Q: What does LDA give for Ti2Si in I4/mcm?
A: The volume is 14.8 Å^3/atom.

Q: What does PET-OMAD-S (machine-learned potential) give for SrCa2Ga in P4mm?
A: The volume is 34.3 Å^3/atom.

Q: What does HSE give for Co2HfGa in P4/mmm ((001)-plane biaxial strain: -3%)?
A: The volume is 12.9 Å^3/atom.

Q: What does GGA-PBEsol give for Al5N2P2Sb in R3m (uniaxial [11-20] strain of +2.25%)?
A: The volume is 17.3 Å^3/atom.

Q: What does LDA give for ordered Sn0.9Si0.1 in R3m?
A: The volume is 32.7 Å^3/atom.

Task: estimate the SG4 result for BaSrTe2 in R-3m (+3% uniaxial strain along [11-20]).
Answer: volume 39.3 Å^3/atom

Task: estimate the r2SCAN+SOC result for Zn4OTe3 in P-43m (+1.5% biaxial strain in the (001) plane).
Answer: volume 23.7 Å^3/atom

Task: estimate the HSE result for Hf2Mo3Pt in R-3m.
Answer: volume 17.5 Å^3/atom

Q: What does SG4 give for ordered ScAl0.25Ga0.75 in Cm?
A: The volume is 19.2 Å^3/atom.

Task: estimate the PBEsol+D3(BJ) result for Ba2CaAl in P4mm.
Answer: volume 37.5 Å^3/atom

Q: What does LDA give for Hf2CS in R-3m?
A: The volume is 14.4 Å^3/atom.

Task: estimate the GGA-PBEsol result for ordered Ga0.6In0.4P0.8Sb0.2 in Cm.
Answer: volume 23.6 Å^3/atom

Task: estimate the MACE-MPA-0 (machine-learned potential) result for Sc4CSe3 in Cmmm.
Answer: volume 18.3 Å^3/atom

Q: What does GGA-PBEsol give for Ta2Si in I4/mcm ((001)-plane biaxial strain: +3%)?
A: The volume is 16.4 Å^3/atom.

Q: What does GGA-PBEsol give for WAl in P6_3/mmc?
A: The volume is 15.3 Å^3/atom.

Task: estimate the r2SCAN+SOC result for B5Bi2As2Sb in R3m.
Answer: volume 17.2 Å^3/atom

Task: estimate the HSE result for Sr2As in I4/mmm.
Answer: volume 33.3 Å^3/atom

Task: estimate the r2SCAN+SOC result for Hf4PtZn in Cmmm.
Answer: volume 19.4 Å^3/atom

Q: What does r2SCAN+rVV10 give for SnNiSb in F-43m?
A: The volume is 20.6 Å^3/atom.

Q: What does HSE give for InB3AsPSb2 in P1?
A: The volume is 18.2 Å^3/atom.

Measurements on unstrained Fe3Ga (Pm-3m) find a volume of 12.67 Å³/atom (diffraction).
Task: estimate the GGA-PBEsol result for D019 Fe3Ga in P63/mmc (+1.6% biaxial strain in the (10-10) plane).
Answer: volume 11.8 Å^3/atom

Q: What does GGA-PBEsol give for Ru3As10P2 in P-1?
A: The volume is 18.2 Å^3/atom.

Task: estimate the GGA-PBEsol result for ordered Sr0.75Ba0.25S in Cmmm.
Answer: volume 27.9 Å^3/atom

Q: What does SG4 give for ZrSn2GeO8 in I-4?
A: The volume is 10.9 Å^3/atom.